Computed values

BeMg3Po4 (space group I-42m) by HSEsol => formation enthalpy -0.58 eV/atom
FeNaF4 (space group Fdd2) by r2SCAN => cell volume per atom 12.4 Å3/atom; vs measured: FeNaF4 (P21/c): volume = 12.99 Å³/atom (diffraction)
MnNaO2 (space group C2/c) by r²SCANh => net spin moment 0.00 Bohr magnetons per atom
ordered CoSb1.5As1.5 (space group R-3) by PBE => net spin moment 0.00 Bohr magnetons per atom